Simulation summary

According to GGA-PBEsol, Ti3PtSi4 (Pm) (-3% uniaxial strain along [001]) has a mean atomic volume of 14.4 Å^3/atom.

At the GGA-PBE level, Rb$_{4}$VS$_{4}$ (P-43m) ((110)-plane biaxial strain: +1%) shows a mean atomic volume of 33.9 Å^3/atom.

Measurements on unstrained TaV2 (Fd-3m) find a volume of 15.29 Å³/atom (diffraction). According to PET-MAD-S 1.6 (machine-learned potential), C15 Laves phase TaV$_{2}$ (under uniaxial strain of -0.75% in the [001] direction) has a mean atomic volume of 14.9 Å^3/atom.

At the PET-OMat-S (machine-learned potential) level, HfCrN (Cmmm) shows a mean atomic volume of 12.5 Å^3/atom.